Simulation summary

Task: estimate the r2SCAN meta-GGA result for Sr3In4Ga2As6 (C2/c).
Answer: net spin moment 0.00 μ_B/atom

Q: What does r2SCAN meta-GGA give for SnO (R-3, rhombohedral)?
A: The net spin moment is 0.00 μ_B/atom.

Q: What does r2SCAN meta-GGA give for WSb2O6 (Pmn2_1, orthorhombic)?
A: The net spin moment is 0.00 μ_B/atom.

Q: What does r2SCAN+rVV10 give for Tl2BaSnTe4 (I-42m, tetragonal)?
A: The net spin moment is 0.00 μ_B/atom.

Task: estimate the r2SCAN meta-GGA result for Ba3InAsP2 (Cmce).
Answer: net spin moment 0.00 μ_B/atom

Q: What does r2SCAN meta-GGA give for Ge2SbAs3 (Pbam)?
A: The net spin moment is 0.00 μ_B/atom.

Task: estimate the DFT (PBEsol) result for Zr2MoN2 (I4/mmm).
Answer: net spin moment 0.00 μ_B/atom

Task: estimate the HSE06+D3 result for SiS2F12 (R-3m, rhombohedral).
Answer: net spin moment 0.00 μ_B/atom

Q: What does DFT (PBEsol) give for BeAl2Se4 (Fd-3m, cubic)?
A: The net spin moment is 0.00 μ_B/atom.

Q: What does r2SCAN meta-GGA give for ilmenite NiTiO3?
A: The net spin moment is 0.00 μ_B/atom.
In the lab, it shows a saturation moment per atom of 0.446 μB (in a saturating field, 1.5 K, pulsed-field magnetisation).

Q: What does r2SCAN+rVV10 give for Ti2Te2S (R-3m, rhombohedral)?
A: The net spin moment is 0.00 μ_B/atom.

Q: What does r2SCAN+rVV10 give for ordered CaSn0.5Ge0.5Te2 (Cm, monoclinic)?
A: The net spin moment is 0.00 μ_B/atom.

Q: What does r2SCAN meta-GGA give for Sr2AgCu2V3O12 (I41/a) (remark: the magnetic order is undecided)?
A: The net spin moment is 0.00 μ_B/atom.

Task: estimate the r2SCAN meta-GGA result for Ti4TaN5 (R3m, rhombohedral).
Answer: net spin moment 0.00 μ_B/atom

Q: What does r2SCAN meta-GGA give for HfNb11In2Sb2 (Fmm2, orthorhombic)?
A: The net spin moment is 0.00 μ_B/atom.

Task: estimate the r2SCAN meta-GGA result for CaY4ReIr2AlH24 (R3m, rhombohedral).
Answer: net spin moment 0.00 μ_B/atom